Calculated properties

| Compound | Space group | Functional | Cell volume per atom [Å³/atom] | measured |
|---|---|---|---|---|
| Magnéli phase V5O9 | P-1, no. 2 | DFT-LDA | 9.2 | volume = 9.99 Å³/atom (diffraction) |